Computed values

Compound & Space group & Case & Method & Remark & Result & observed \\
\hline
alpha-Ti & P6_3/mmc & substitutional Hf dopant (Hf_Ti), 6.25% Hf-doped & DFT-PBEsol & - & a-axis lattice constant 2.911 Å; c-axis length 4.616 Å; average distance from the dopant site to its 12 nearest neighbors 2.917 Å; change in average atomic volume 1.915 % & - \\
NaCrSe2 & R-3m & - & DFT-PBE & - & a-axis lattice constant 3.777 Å; c-axis length 20.48 Å & a = 3.708, c = 20.29 Å (CsCl2I type) \\
NiPd & C2/m & Ag on the Ni site (Ag_Ni), 8.33% Ag-doped & DFT-PBEsol & - & a-axis lattice constant 8.800 Å; cell length b 2.676 Å; c-axis length 4.484 Å; average distance from the dopant site to its 12 nearest neighbors 2.674 Å; change in average atomic volume 2.095 % & - \\
zinc-blende CdTe & F-43m & Bi substituting for Cd, 1 in 16 & DFT (LDA) & - & a-axis lattice constant 6.476 Å; average distance from the dopant site to its 4 nearest neighbors 3.025 Å; change in average atomic volume 2.510 % & - \\
In4GaAlN6 & P3m1 & - & DFT (LDA) & - & a-axis lattice constant 3.362 Å; c-axis length 16.53 Å & - \\
Cr3Ir & Pm-3n & Au substituting for Ir, 25% Au & DFT-PBE & doubtful & a-axis lattice constant 4.671 Å; average distance from the dopant site to its 12 nearest neighbors 2.675 Å; change in average atomic volume 1.720 % & - \\
Cd2HgS2Se & P3m1 & - & DFT-PBE & - & a-axis lattice constant 4.268 Å; c-axis length 10.45 Å & - \\
Ge3Si2Sn & Pmn2_1 & - & DFT-r2SCAN & - & a-axis lattice constant 4.059 Å; cell length b 12.15 Å; c-axis length 5.745 Å; ρ 4.606 g/cm³; mean NN distance 2.422 Å; mean bond length at the Sn site for 4-fold coordination 2.603 Å & - \\
CoNiPt & P3m1 & - & DFT-PBEsol & - & a-axis lattice constant 2.617 Å; c-axis length 6.210 Å; ρ 14.09 g/cm³; mean NN distance 2.481 Å; minimum distance between any two atoms 2.413 Å & - \\
tetragonal O3PbTi & P4mm & Sb on the Ti site (Sb_Ti), +2% (001) epitaxial strain, dopant fraction 1/8 & DFT-PBEsol & - & a-axis lattice constant 3.952 Å; c-axis length 4.017 Å; average distance from the dopant site to its 6 nearest neighbors 1.995 Å; change in average atomic volume -0.377 % & - \\
KS & P-62m & Br on the S site (Br_S) (site 2 of 2), 8.33% Br-doped & DFT-PBE & - & a-axis lattice constant 8.496 Å; c-axis length 6.173 Å; mean separation between the doped site and its nearest neighbour (NN) 3.204 Å; change in average atomic volume 2.968 % & - \\
Ge7Sn & Cm & As on the Ge site (As_Ge) (site 7 of 7), substituted fraction x = 1/28 & DFT-PBEsol & - & a-axis lattice constant 15.16 Å; cell length b 4.103 Å; c-axis length 7.114 Å; average distance from the dopant site to its 4 nearest neighbors 2.544 Å; change in average atomic volume 0.405 % & - \\
TiSi3O8 & P2/m & - & DFT-PBEsol & - & a-axis lattice constant 4.293 Å; cell length b 2.730 Å; c-axis length 8.663 Å & - \\
MoN4Nb2Ti & P-3m1 & - & DFT-PBEsol & - & a-axis lattice constant 2.898 Å; c-axis length 11.20 Å & - \\
MgO6Ta2 & Pmn2_1 & P on the O site (P_O) (site 4 of 4), substituted fraction x = 1/24 & DFT-PBEsol & - & a-axis lattice constant 7.609 Å; cell length b 5.523 Å; c-axis length 5.141 Å; average distance from the dopant site to its 2 nearest neighbors 2.454 Å; change in average atomic volume 1.872 % & - \\
AsB4N3 & P3m1 & C on the N site (C_N) (site 2 of 3), 16.7% C-doped & DFT-PBEsol & - & a-axis lattice constant 2.704 Å; c-axis length 10.46 Å; average distance from the dopant site to its 4 nearest neighbors 1.589 Å; change in average atomic volume 11.08 % & - \\
HfN4Si2 & Pm & - & DFT (LDA) & - & a-axis lattice constant 7.689 Å; cell length b 3.044 Å; c-axis length 7.766 Å & - \\
AsNb2P & Pc & Zr on the Nb site (Zr_Nb) (site 1 of 2), substituted fraction x = 1/16 & DFT-PBEsol & - & a-axis lattice constant 4.789 Å; cell length b 4.792 Å; c-axis length 6.235 Å; average distance from the dopant site to its 6 nearest neighbors 2.612 Å; change in average atomic volume 1.031 % & - \\
Ba2O6TaY & Fm-3m & - & DFT-PBE & - & a-axis lattice constant 8.511 Å; ρ 6.900 g/cm³; mean NN distance 2.234 Å; minimum distance between any two atoms 2.010 Å & a = 8.435 Å (diffraction) \\
Ga2Se3TeTl2 & P3m1 & Zn on the Tl site (Zn_Tl) (next to 3 Se and 1 Tl), substituted fraction x = 1/8 & PBE+D3(BJ) & - & a-axis lattice constant 3.929 Å; c-axis length 16.75 Å; average distance from the dopant site to its 4 nearest neighbors 2.526 Å; change in average atomic volume -2.025 % & - \\
chalcopyrite GaLiTe2 & - & - & DFT-r2SCAN & - & a-axis lattice constant 6.376 Å; c-axis length 11.82 Å & a = 6.338, c = 11.701 Å (chalcopyrite, 300 K, powder XRD) \\
SnGeO4 & Cmmm & Sb substituting for Ge, 1 in 4 & DFT-PBE & - & a-axis lattice constant 6.645 Å; cell length b 6.730 Å; c-axis length 3.144 Å; average distance from the dopant site to its 6 nearest neighbors 2.058 Å; change in average atomic volume 5.024 % & - \\
cubic InN & - & - & DFT-PBE & - & a-axis lattice constant 5.052 Å & a = 5 Å (zincblende, 298 K) \\
trigonal Se & P3221 & - & PBE+D3(BJ) & - & a-axis lattice constant 4.063 Å; c-axis length 5.134 Å & a = 4.36, c = 4.96 Å (γ) \\
AlB2-type B2Zr & - & - & DFT-PBE & - & a-axis lattice constant 3.171 Å; c-axis length 3.543 Å; ρ 6.075 g/cm³; mean NN distance 2.070 Å; mean bond length at the Zr site for 12-fold coordination 2.547 Å & a = 3.167 Å (AlB2 type), density 6.1 g/cm³ (theoretical density) \\
InO3Sc & R32 & - & DFT-r2SCAN & - & a-axis lattice constant 5.423 Å; c-axis length 14.53 Å; ρ 5.594 g/cm³; mean NN distance 2.103 Å; mean bond length at the In site for 6-fold coordination 2.198 Å & - \\
Cd3Hg2S2Te3 & Cm & - & DFT (LDA) & - & a-axis lattice constant 22.70 Å; cell length b 4.357 Å; c-axis length 6.120 Å; ρ 6.753 g/cm³; mean NN distance 2.613 Å; ∠(a, c) of the conventional cell 105.6 deg & - \\
Se2W & - & Sb on the Se site (Sb_Se) in a sheet, in-plane biaxial strain ε = +1%, substitution fraction 1/24 & DFT-PBE & - & a-axis lattice constant 3.355 Å; geometric thickness (center to center of the outermost atoms) 3.684 Å; average distance from the dopant site to its 3 nearest neighbors 2.785 Å; relative change in area per atom 0.000 % & - \\
Au3NbSe3S & R3m & - & DFT-PBE & - & a-axis lattice constant 8.514 Å; c-axis length 10.75 Å & - \\
KNa4Cl5 & C2/m & - & DFT-r2SCAN & - & a-axis lattice constant 6.992 Å; cell length b 4.043 Å; c-axis length 16.81 Å & - \\
epsilon-GaSe & - & - & PBE+D3(BJ) & - & a-axis lattice constant 3.780 Å; c-axis length 15.87 Å; ρ 5.031 g/cm³; mean NN distance 2.467 Å; mean interlayer spacing ⟨d⟩ 7.934 Å & a = 3.755 Å (ε); GaSe (hexagonal, layered): density 5.03 g/cm³ \\
LaScTe & P4/nmm & - & DFT-PBE & - & a-axis lattice constant 4.434 Å; c-axis length 8.584 Å; ρ 6.129 g/cm³; mean NN distance 3.139 Å; minimum distance between any two atoms 3.079 Å & - \\